Compound & Symmetry & System & Theory & Remark & Calculated smallest direct gap [eV] & lab value \\
\hline
ordered In0.5Ga0.5Se & P-3m1 & - & PBE+D3(BJ) & - & 0.382 & - \\
W2S3Te & Imm2 & - & optB88-vdW & - & 0.711 & - \\
SnGe2SiO8 & Imm2 & +1.5% isotropic strain within the (100) plane & PW91 & - & 1.287 & - \\
ordered W0.25Mo0.75S2 & Cm & - & GFN1-xTB (tight binding) & doubtful: it relaxed to a cell whose proportions differ from the given one's by over 8% & 1.549 & - \\
Ba2ZrSnO6 & P4/mmm & +3.6% isotropic strain within the (110) plane & GW (G0W0@PBE) & - & 4.709 & unstrained BaZr0.5Sn0.5O3 (alloy, Pm-3m): band gap 4.2 eV (UV-vis diffuse reflectance at room temperature) \\
2H-MoTe2 & P6_3/mmc & - & HSE06@PBE & - & 1.459 & smallest direct gap 1.06 eV (roughly, as the A exciton's energy, at an unstated temperature, by spectroscopic ellipsometry, on exfoliated multilayer flakes) \\
W2Mo2S3Se5 & P3m1 & under an applied pressure of 8 GPa & vdW-DF-cx & - & 1.474 & - \\
LaTaO4 & C2/c & - & HSE06+D3(BJ) & - & 5.872 & - \\
Hf2TiS6 & P-3m1 & - & r²SCAN & - & 0.742 & - \\
monoclinic HfO2 & - & -0.5% isotropic strain within the (100) plane & PBEsol & - & 3.993 & unstrained HfO2 (monoclinic, P21/c): smallest direct gap 5.61 eV (powder, 300 K, diffuse reflectance) \\
galena (PbS) & Fm-3m & - & B3LYP & - & 1.529 & smallest direct gap 0.41 eV (rocksalt, 300 K, direct) \\
B2NP & Cmm2 & - & GFN1-xTB (tight binding) & - & 1.196 & - \\
tetragonal LiInO2 & - & -1.5% isotropic strain within the (001) plane & HSE06@PBE & - & 4.093 & - \\
TiSiO4 & P2 & +4.5% shear strain between [100] and [001] & B3LYP & - & 6.047 & - \\
Ag2ZnSnS4 & I-42m & +1.5% isotropic strain within the (110) plane & HSE06@PBE & - & 1.162 & - \\
Pb2SSe & C2/m & - & HSE06@PBE & doubtful: the step to a band edge, which was taken from another method's bands, may not hold here & 0.603 & PbS0.5Se0.5 (alloy, Fm-3m): band gap 0.33 eV (300 K) \\
Ba2PbO4 & Pbam & - & RPBE & - & 1.134 & - \\
Bi2Te3 & - & sheet & HSE06 & - & 1.825 & - \\
ordered Mg0.5Cd0.5S & R-3m & under an applied pressure of 12 GPa & GW (G0W0@PBE) & - & 2.799 & - \\
spinel Si3N4 & - & - & HSE06@PBE & - & 4.690 & band gap 4.8 eV (c (cubic)) \\
Pb6SSe3Te2 & Pm & uniaxially strained by +3% along [001] & LAK & - & 0.766 & - \\
CdZn5O6 & Amm2 & - & r2SCAN+rVV10 & - & 0.299 & - \\
WSSe & - & two-dimensional crystal & HSE06@PBE & - & 2.174 & - \\
WMoTe4 & Cm & +1% biaxial strain in the (100) plane & PBEsol & - & 0.981 & - \\